MoRu2H3 (space group P3m1) | r²SCAN | magnetization M 0.00 μB/atom
Bi2O3 (bismuth oxide) (space group No. 129) | HSE06+D3 | magnetization M 0.00 μB/atom
KIr2Ga2 (space group No. 139) | r²SCAN | bulk modulus B 75 GPa
LiPF6 (lithium hexafluorophosphate) (space group No. 148) | r²SCAN | ρ 2.95 g/cm3 | energy above the lowest-energy combination of other phases -73 meV per atom | E_coh per atom 4.24 eV/atom; vs measured: density = 2.84 g/cm³
Cs2NaYCl6 (space group Fm-3m) | the RPA on the volume (on PBEsol's orbitals) | V_RPA 30.45 A^3/atom; vs measured: volume = 30.97 Å³/atom (diffraction)
YRu2P2 (space group No. 139) | r²SCAN | E_f -1.13 eV/atom
Li2CaPb (space group Fm-3m) | r²SCAN | V/N 21.4 A^3/atom
Sr2SbI (space group No. 194) | HSE06 | theoretical min. direct gap 2.03 eV
LaTh2PS4 (space group No. 33) | r²SCAN+rVV10 | first-step mass loss due to S release 2.1 %
BaCo2Ru2B4 (space group P-4) | PBE | E_f -0.24 eV/atom
GaOF (space group No. 59) | r²SCAN+rVV10 | ρ 5.46 g/cm3 | energy above the lowest-energy combination of other phases 65 meV per atom | E_coh per atom 4.69 eV/atom
Sr2Mn2FeCuP4 (space group No. 49) | r²SCAN | E_f -0.87 eV/atom
Tl2CuBrF3 (space group No. 41) | r²SCAN | V/N 21.3 A^3/atom
W2FeB2 (space group No. 127) | r²SCAN | largest atom-resolved magnetic moment 2.39 μB | magnetization 0.00 T | abs(P(E_F)) 0.0 % | energy of the lowest non-ferromagnetic order relative to the ferromagnetic state -64 meV per magnetic atom
K2FeP2O7 (space group No. 113) | r²SCAN+U (remark: the magnetic order is undecided) | largest atom-resolved magnetic moment 3.38 μB | magnetization 0.00 T | energy of the lowest non-ferromagnetic order relative to the ferromagnetic state -3 meV per magnetic atom
BaMoO3 (space group P4/mmm) | a test of r²SCAN+U's magnetic order (no splitting calculated) | average altermagnetic spin splitting (HSE06) 0.000 eV